MnPV [No. 129] / PBE / formation energy per atom: -0.71 eV per atom
NaLiBaCa5N2 [Amm2] / PET-OMAD-S (machine-learned potential) / formation energy per atom: -0.46 eV per atom
ilmenite-type sodium metaniobate [No. 148] / PBE / formation energy per atom: -2.52 eV per atom; vs experiment: NaNbO3 (rhombic, Pbcm): formation enthalpy -2.747 eV/atom (298 K)
ferroelectric LiTaO3 [R3c] / revPBE (remark: doubtful: it includes the strain energy of another functional's geometry) / formation energy per atom: -2.65 eV per atom; vs experiment: formation enthalpy -2.935 eV/atom (rhombohedral, powder, 298 K, oxide melt solution calorimetry with thermochemical cycle)
SSeZn$_2$ [No. 160] / LDA / formation energy per atom: -0.71 eV per atom
vanadium(IV) oxide(R) / PBEsol (remark: doubtful) / formation energy per atom: -2.45 eV per atom; vs experiment: formation enthalpy -713 kJ/mol (tetragonal)
CsK3I2Br2 [I4/mmm] / MS2 (remark: doubtful: it includes the strain energy of another functional's geometry) / formation energy per atom: -1.77 eV per atom
ZrTiO4 [P21/m] / PBE (remark: doubtful: it includes the strain energy of another functional's geometry) / formation energy per atom: -3.17 eV per atom; vs experiment: ZrTiO4 (alloy, Pbcn): formation enthalpy -2024 kJ/mol (298 K, oxide-melt solution calorimetry)
B$_2$FeNi [No. 31] / LDA (remark: doubtful: it includes the strain energy of another functional's geometry) / formation energy per atom: -0.43 eV per atom
HfZrTi2O8 [C222] / r2SCAN (remark: doubtful: it includes the strain energy of another functional's geometry) / formation energy per atom: -3.57 eV per atom
AlGa$_2$N$_2$P [No. 8] / PBEsol / formation energy per atom: -0.48 eV per atom
AlAs$_2$Ga$_2$In$_2$P$_3$ [No. 8] / PBE+D3(BJ) (remark: doubtful: it includes the strain energy of another functional's geometry) / formation energy per atom: -0.29 eV per atom